Simulation summary

Formula, Symmetry, Case, Theory, Remark, Result, experimental value
MgZnS2(100) slab, Pmn21, 11.7 Å thick film, PBEsol, -, calculated direct band gap 2.893 eV, -
ScPbIO6, P312, "(11-20) surface, 5.4 Å film", PBEsol, -, calculated direct band gap 2.058 eV, -
Na2PdSe2(100) slab, Cmc21, 3.7 Å thick film, HISS, -, calculated direct band gap 2.332 eV, -
ScAgSe2(010) slab, P212121, 9.8 Å thick film, r2SCAN, -, calculated direct band gap 1.677 eV, -
Ca2PbSnO6(010) slab, P21/c, 8.7 Å thick film, HSE06, -, calculated direct band gap 2.383 eV, -
NaHF2(001) slab, Pnnm, 6.9 Å thick film, HSE06, -, calculated direct band gap 8.680 eV, -
LaBiO2Se(010) slab, P21/m, 6.1 Å thick film, HSEsol+SOC, -, calculated direct band gap 2.647 eV, -
MgCd3SeTe3, P3m1, "(11-20) surface, 9.0 Å film", HSE06, -, calculated direct band gap 2.505 eV, -
SnHg3Se4, I-42m, -, HSE06, -, calculated direct band gap 1.583 eV; mh* (harmonic average over directions) 0.708 mₑ, -
BaCaBiBr(10-11) slab, R-3m, 4.5 Å thick film, HSE06, -, calculated direct band gap 2.191 eV, -
TlAsSe3, P21, "(100) surface, 19.1 Å film", HSE06, -, calculated direct band gap 1.496 eV, -
CsCuAs, C2/m, "(010) surface, 6.2 Å film", N12, doubtful: the gap is so narrow that the bands may be crossed or inverted, calculated direct band gap 0.142 eV, -
In3SeF7, P3m1, "sheet, 2 layers", HISS, -, calculated direct band gap 4.571 eV, -
BeHg4Te5, -, "(010) slab, thickness ≈ 9 Å, indices referred to the ordered cell", HSE12, -, calculated direct band gap 1.819 eV, -
Sc2AsSb(110) slab, P4/mmm, 8.4 Å thick film, HISS+SOC, doubtful, calculated direct band gap 0.322 eV, -
Ga2AsSb, I-42d, "(110) surface, 4.2 Å film", GW (G₀W₀@r2SCAN), -, calculated direct band gap 2.919 eV, "bulk GaAs0.5Sb0.5 (alloy, F-43m): band gap = 0.81 eV"
Sc3InGaN5, Imm2, "(010) surface, 9.0 Å film", HISS, -, calculated direct band gap 2.666 eV, -
SrZn2F6, C2/m, -, N12, -, calculated direct band gap 5.530 eV, -
AuI, C2/m, "two-dimensional (2D) nanosheet, 4-layer", HSE06+D3(BJ), -, calculated direct band gap 2.293 eV; mh* (harmonic average over directions) 0.262 mₑ, -
Cd4S3Te(11-20) slab, R3m, 6.3 Å thick film, HSE06, -, calculated direct band gap 2.411 eV, -
CdInAsS(11-20) slab, R3m, 10.6 Å thick film, HISS, -, calculated direct band gap 2.055 eV, -
RbTlAu2I4(010) slab, I222, 12.8 Å thick film, HSE06, -, calculated direct band gap 3.564 eV, -
PbO, P63mc, "two-dimensional (2D) nanosheet, 4-layer", HSE06, -, calculated direct band gap 2.682 eV; mh* (harmonic average over directions) 2.729 mₑ, "bulk PbO (P4/nmm): smallest direct gap = 2.84 eV (300 K, optical absorption)"
CaBiO2I, I4mm, -, HSE06, -, calculated direct band gap 3.144 eV, -
Ca2BiSb(11-20) slab, R3m, 4.9 Å thick film, HSE06, -, calculated direct band gap 0.770 eV, -
stannite Cu2HgSiTe4, I-42m, "(100) surface, 6.1 Å film", PBEsol, -, calculated direct band gap 0.681 eV, -
Cu2HgGeSe2Te2(110) slab, Fmm2, 8.9 Å thick film, r2SCAN+SOC, doubtful: the gap is so narrow that the bands may be crossed or inverted, calculated direct band gap 0.184 eV, -
LaVO4(001) slab, I41/a, 11.9 Å thick film, HISS, -, calculated direct band gap 5.350 eV, -
NaLiTe(010) slab, Pnma, 11.4 Å thick film, HSE06, -, calculated direct band gap 2.850 eV, -
Rb2LiAlF6(11-20) slab, P-3m1, 8.8 Å thick film, HSE06, -, calculated direct band gap 7.286 eV, -
InNbO3, R-3, "two-dimensional (2D) nanosheet, 4-layer", r2SCAN, -, calculated direct band gap 1.187 eV, -
In3Al2P3Sb2(010) slab, Cm, 6.3 Å thick film, HSE06, -, calculated direct band gap 1.184 eV, -